First-principles data

* 1T-hafnium disulfide (space group P-3m1): DFT-HSE06 computed band gap 1.85 eV [measured: band gap = 1.96 eV]
* Ba3SrMg2Si4O14 (space group Cm): DFT-HSE06 computed band gap 6.28 eV
* lead metaniobate (PbNb2O6) (space group C2/c): DFT-HSE06 computed band gap 4.07 eV
* lanarkite-type dilead molybdate: DD-RSH-CAM with spin-orbit coupling computed band gap 4.58 eV [measured: band gap = 4.25 eV (single crystal, optical absorption edge)]
* Cu2BeGeS4 (space group I-42m): r2SCANh computed band gap 1.45 eV
* Bi4CdO9 (space group P2/c): DFT-HSE06 computed band gap 2.29 eV
* Be2SeS (space group P-4m2): DFT-HSE06 computed band gap 3.41 eV
* lanthanum copper oxytelluride (LaCuOTe) (space group P4/nmm): DFT-HSE06 computed band gap 2.29 eV [measured: band gap = 2.29 eV (powder, 293 K, diffuse reflectance)]
* Y3MgAl intermetallic (space group Cmcm): DFT-PBEsol computed band gap 0.00 eV
* Zn5In2Te8 (zinc indium telluride) (space group I-4m2): DFT-HSE06 computed band gap 1.48 eV
* Ba2ZnTeO6 (space group Fm-3m): DFT-HSE06 computed band gap 2.62 eV [measured: Ba2ZnTeO6 (12-layer polytype, R-3m): band gap = 3.52 eV (powder, UV-visible absorption)]
* SbSeS5 (space group P1): DD-r2SCANH with spin-orbit coupling computed band gap 2.75 eV
* SrSiF6 (space group R-3m): r2SCAN+rVV10 computed band gap 8.73 eV
* ZnGaAlS4 (zinc gallium aluminum sulfide) (space group I-4): DFT-HSE06 computed band gap 4.13 eV
* TaBO4 (space group I41/amd): PBE0 computed band gap 6.04 eV
* BaGa(BO3)F2 (space group P63/m): DD-r2SCANH with spin-orbit coupling computed band gap 9.41 eV